DFT results

C2Ge7Si3 (P3m1) was studied in r²SCAN, where its density equals 4.660 g/cm³, its mean distance to the nearest neighbour equals 2.212 Å, its lattice constant a equals 3.695 Å, its lattice constant c equals 18.59 Å and its mean distance from the C site to its 4 nearest neighbours equals 2.160 Å.
Within DFT-LDA, Y2ZrC2N (C2/m) (remark: doubtful: it includes the strain energy of another functional's geometry) is found to have an energy of mixing from Y2ZrN3 and Y2ZrC3 in the P-3m1 structure of 1.886 meV/atom.
SrHN (I4mm) was studied in GGA-PBEsol, where its lowest optical phonon at the zone centre (negative if imaginary) equals 211.2 cm⁻¹, its mean electronic relative permittivity equals 4.709, its long-wavelength refractive index (mean over directions) equals 2.170 and its birefringence (extraordinary less ordinary index) equals -0.098.
Within GGA-PBEsol, InCoIrHf (Imm2) is found to have a volume of 15.9 Å³/atom.
Within GGA-PBEsol, Zn4Mg3S5Se2 (R3m) is found to have a lowest optical phonon at the zone centre (negative if imaginary) of 27.47 cm⁻¹, a mean electronic relative permittivity of 5.456, a mean lattice thermal conductivity at 300 K of 9.066 W/(m K), a lattice thermal conductivity across the c axis at 300 K of 10.60 W/(m K), a lattice thermal conductivity along the c axis at 300 K of 6.002 W/(m K) and a mean lattice thermal conductivity at 300 K with a single isotope of each element of 9.489 W/(m K).
As measured, PdSe (P42/mbc) at ambient pressure has a volume of 19.50 Å³/atom (153 K, diffraction). palladium(II) selenide (P4_2/mmc) (under 3 GPa pressure) was studied in GGA-PBEsol, where its volume equals 20.7 Å³/atom.
Ca2SbN3 (C2/c) was studied in HSE, where its highest zone-centre vibration of the computed cell equals 680.6 cm⁻¹.
Within GGA-PBEsol, Cu3Ni4 (R3) is found to have a bulk modulus of 203 GPa.
AgNa2YCl6 (R3) (on the lattice of KNa2YCl6) was studied in SOGGA11-X, where its calculated band gap equals 7.09 eV.
Mg6Si2N (Fm-3m) was studied in DFT-LDA, where its calculated band gap equals 0.00 eV.
SiGeC3 (Cm) was studied in HSE, where its energy of formation equals 0.83 eV/atom.
HfLi2K2Te4 (C222) was studied in DD-RSH-CAM, where its calculated smallest direct gap equals 3.081 eV.
Within HSE, SnInRhRu (F-43m) (remark: without LO-TO splitting) is found to have a top optical phonon of 179 cm-1.
Within SCAN+rVV10, CoGe2 (Fm-3m) (on the lattice of CoSi2) is found to have a net moment of 0.00 μB/atom.
Within OFR2, Al2NiAgTi2 (P-6m2) is found to have a volume of 14.9 Å³/atom.
boron monoselenide (R-3m) was studied in GW (G₀W₀@r2SCAN), where its calculated band gap equals 3.14 eV.